First-principles data

At the rev-vdW-DF2 level, the conversion of surface-bound SiHOC(CH3)(CHC(CH3)(O)) to surface-bound SiOC(CH3)(CHC(CH3)(O)) plus one H adatom on the silicon-terminated (011) face of PtSi (b the shortest axis, c the longest) (remark: not checked against measurements) shows a reaction energy E_rxn, non-interacting separate adsorbates of -0.10 eV.

At the harmonic transition-state theory on rev-vdW-DF2 level, the reaction Al(hfac)Cl2* → AlCl2* + hfac* on Al-terminated θ-CuAl2(001) (hfac: hexafluoroacetylacetonate) (remark: this method missed its lab check on barriers; the surface itself rearranges; DFT didn't follow the whole path) shows a log10 of the backward rate constant in site⁻¹ s⁻¹ at 300 °C and unit coverages of 4.2.

At the RPBE level, anti-post-perovskite V3PN (remark: not checked against measurements; the phonons aren't converged) shows an electron-phonon coupling parameter of 1.23, a λ_tr (∥ a) of 1.32, an electron–phonon transport coupling parameter λ_tr for current along b of 1.06, a transport electron-phonon coupling strength λ_tr for current along c of 1.13 and a logarithmic average phonon frequency ω_log of 14.8 meV. When it is measured, the electron–phonon coupling constant is 0.55 (polycrystal, by McMillan's formula, McMillan formula from Tc and Debye temperature).

According to HSE06, the hydrogen–hydrogen complex (H_i–H_i) in baddeleyite-type hafnia (net spin moment: 0 μB for charge 0, 1 μB for charge -1) (remark: one charge is never the lowest (negative U); one vibration describes it poorly; from an extrapolated curve; such barriers missed their lab check, and real ones can be far lower) has a classical electron trapping barrier from configuration-coordinate potential energy curves, defect charge 0 before capture of 0.54 eV and a nonradiative electron capture barrier in the Marcus approximation, charge state 0 before capture of 0.26 eV.